First-principles data

Task: estimate the r2SCAN result for a neutral Pᵢ center in In₆Ga₂PAs₇ in Pm (32-atom cell).
Answer: calculated largest gap near E_F 0.310 eV and calculated HOMO-LUMO energy gap ΔE_HL 0.000 eV

Q: What does r2SCAN+rVV10 give for a freestanding sheet of GeSb₂Se₄?
A: The calculated largest gap near E_F is 0.243 eV and the calculated HOMO-LUMO energy gap ΔE_HL is 0.243 eV.

Task: estimate the HSE06 result for a Cu_Pb center in nadorite (PbSbO₂Cl) (1 in 6) (remark: doubtful).
Answer: calculated largest gap near E_F 2.824 eV

Q: What does HSE06@PBE give for a neutral V_S center in a sheet of SnS₂ (stannic sulfide) (36-atom cell)?
A: The calculated largest gap near E_F is 1.384 eV and the calculated HOMO-LUMO energy gap ΔE_HL is 1.384 eV.

Q: What does HSE06@PBE give for α-beryllium dichloride?
A: The calculated largest gap near E_F is 7.858 eV and the calculated HOMO-LUMO energy gap ΔE_HL is 7.858 eV.

Task: estimate the r2SCAN result for A-lanthanum sesquioxide.
Answer: calculated largest gap near E_F 4.241 eV and calculated HOMO-LUMO energy gap ΔE_HL 4.241 eV
Measurements on it find a band gap of 6.0 eV (approximate).

Q: What does PBEsol give for KI (potassium iodide) in Immm (under -2.25% of biaxial strain in the (110) plane)?
A: The calculated largest gap near E_F is 3.859 eV and the calculated HOMO-LUMO energy gap ΔE_HL is 3.859 eV.
In experiments on unstrained KI (rocksalt, Fm-3m), the band gap is 6.2 eV.

Q: What does PBEsol give for a neutral S vacancy (next to 3 Be and 1 Mg) in MgBeZn2S4 in R3m (32-atom cell)?
A: The calculated largest gap near E_F is 0.887 eV and the calculated HOMO-LUMO energy gap ΔE_HL is 0.887 eV.

Task: estimate the HSE06@PBE result for Ge₂SiN₄ in P2₁/m.
Answer: calculated largest gap near E_F 4.155 eV and calculated HOMO-LUMO energy gap ΔE_HL 4.155 eV

Q: What does HSE06@PBE give for a neutral O vacancy (site 2 of 4) in Y2TaNbO8 in P2 (24-atom cell)?
A: The calculated largest gap near E_F is 3.598 eV and the calculated HOMO-LUMO energy gap ΔE_HL is 1.846 eV.

Q: What does PBEsol give for Ga substituting for Si (site 5 of 9) in GeSi9 in R3m (1 in 36)?
A: The calculated largest gap near E_F is 0.266 eV and the calculated HOMO-LUMO energy gap ΔE_HL is 0.000 eV.

Task: estimate the r2SCAN result for a freestanding sheet of In₂TeSe.
Answer: calculated largest gap near E_F 1.623 eV and calculated HOMO-LUMO energy gap ΔE_HL 1.623 eV

Q: What does LDA give for an O_N center (next to 4 Al) in GaAlN₂ in P3m1 (25% O)?
A: The calculated largest gap near E_F is 1.167 eV and the calculated HOMO-LUMO energy gap ΔE_HL is 0.000 eV.

Task: estimate the B3LYP result for SnSi5C6 in P31m.
Answer: calculated largest gap near E_F 4.054 eV and calculated HOMO-LUMO energy gap ΔE_HL 4.054 eV

Q: What does r2SCAN give for a neutral V_Te center (next to 3 Bi) in GeBi₂Te₄ in R3m (28-atom cell)?
A: The calculated largest gap near E_F is 0.347 eV and the calculated HOMO-LUMO energy gap ΔE_HL is 0.347 eV.
When undoped GeBi2Te4 (R-3m) is measured, the band gap is 0.23 eV.

Task: estimate the PBE result for a neutral V_Zn center (site 4 of 4) in Zn₄S₃Se in P3m1 (32-atom cell) (remark: doubtful: the moment doesn't fit the electron count, so bands are partly filled on this k-mesh).
Answer: calculated largest gap near E_F 1.726 eV and calculated HOMO-LUMO energy gap ΔE_HL 0.000 eV

Q: What does PBE give for a Pb_Ga center in beta-GaAlO₃ in C2/m (16.7% Pb)?
A: The calculated largest gap near E_F is 1.325 eV and the calculated HOMO-LUMO energy gap ΔE_HL is 0.000 eV.
As measured, GaAlO3 (alloy, R-3c) has a band gap of 6.45 eV (film, XPS energy-loss onset).

Q: What does PBE0 give for Cd substituting for Al in Ga3AlN4 in P3m1 (under +3% of biaxial strain in the (0001) plane, 1 in 4) (remark: doubtful: the moment doesn't fit the electron count, so bands are partly filled on this k-mesh)?
A: The calculated largest gap near E_F is 2.525 eV, the calculated HOMO-LUMO energy gap ΔE_HL is 0.000 eV, the net magnetic moment of the simulation cell (spin only) is 0.505 μ_B and the highest spin moment of any atom is 0.118 μ_B.
Experimentally, Al0.25Ga0.75N (alloy, amorphous) has an optical gap of 4.1 eV (film, from transmission cutoff near 300 nm, UV-visible transmission).

Task: estimate the r2SCAN+D4 result for a neutral Hᵢ center in MgHgSeTe in R3m (28-atom cell).
Answer: calculated largest gap near E_F 0.938 eV and calculated HOMO-LUMO energy gap ΔE_HL 0.000 eV

Q: What does r2SCAN give for a neutral Zn_Cd center (site 2 of 2) in CdZn₃O₄ in P3m1 (48-atom cell)?
A: The calculated largest gap near E_F is 0.588 eV and the calculated HOMO-LUMO energy gap ΔE_HL is 0.588 eV.
In the lab, CdZn3O4 (alloy, P63mc) shows a band gap of 2.46 eV (film, near-band-edge luminescence).

Q: What does revPBE give for a neutral V_O center (4-fold site) in Be₄TeO₇ in F-43m (48-atom cell)?
A: The calculated largest gap near E_F is 2.511 eV and the calculated HOMO-LUMO energy gap ΔE_HL is 0.312 eV.

Q: What does HSE06@PBE give for SnSiO₄ in C222₁?
A: The calculated largest gap near E_F is 4.731 eV and the calculated HOMO-LUMO energy gap ΔE_HL is 4.731 eV.

Q: What does r2SCAN give for a F_O center (site 3 of 3) in Mg₄ZnO₅ in R-3m (1 in 20)?
A: The calculated largest gap near E_F is 3.220 eV and the calculated HOMO-LUMO energy gap ΔE_HL is 0.000 eV.

Q: What does revPBE give for Sn₃Ge₃N₈ in R-3m?
A: The calculated largest gap near E_F is 0.591 eV and the calculated HOMO-LUMO energy gap ΔE_HL is 0.591 eV.

Task: estimate the HSE06 result for Cu₂AlGaS₄ in I-4.
Answer: calculated largest gap near E_F 2.610 eV and calculated HOMO-LUMO energy gap ΔE_HL 2.610 eV

Q: What does PBE+D3 give for Bi substituting for Sn (next to 2 S and 4 Se) in a sheet of Sn2GeSSe5 (1 in 6)?
A: The calculated largest gap near E_F is 0.614 eV and the calculated HOMO-LUMO energy gap ΔE_HL is 0.000 eV.

Q: What does SCAN give for skutterudite cobalt triantimonide?
A: The calculated largest gap near E_F is 0.321 eV and the calculated HOMO-LUMO energy gap ΔE_HL is 0.321 eV.
Measurements on it find a band gap of 0.03 eV (skutterudite, ultraviolet photoemission spectroscopy).

Q: What does PBE0 give for a neutral Hf vacancy (site 2 of 2) in Hf3ZrO8 in I-42m (48-atom cell)?
A: The calculated largest gap near E_F is 3.203 eV, the calculated HOMO-LUMO energy gap ΔE_HL is 2.948 eV, the net magnetic moment of the simulation cell (spin only) is 4 μ_B and the highest spin moment of any atom is 0.790 μ_B.

Q: What does PBEsol+D3 give for In substituting for Ga (site 1 of 6) in Ga6PAs5 in P3m1 (1 in 18)?
A: The calculated largest gap near E_F is 0.578 eV and the calculated HOMO-LUMO energy gap ΔE_HL is 0.578 eV.

Q: What does HSE06@PBE give for Mo2SSe3 in P3m1?
A: The calculated largest gap near E_F is 1.240 eV and the calculated HOMO-LUMO energy gap ΔE_HL is 1.240 eV.

Q: What does PBEsol+D3(BJ) give for GeSiN2O in P1?
A: The calculated largest gap near E_F is 3.798 eV and the calculated HOMO-LUMO energy gap ΔE_HL is 3.798 eV.

Task: estimate the HSEsol result for a neutral V_Mg center (site 2 of 2) in Mg₂CdHgTe₄ in Pm (32-atom cell) (remark: doubtful: the k-mesh, or the interpolation on it, may be too coarse).
Answer: calculated largest gap near E_F 1.078 eV, net magnetic moment of the simulation cell (spin only) 2 μ_B and highest spin moment of any atom 0.133 μ_B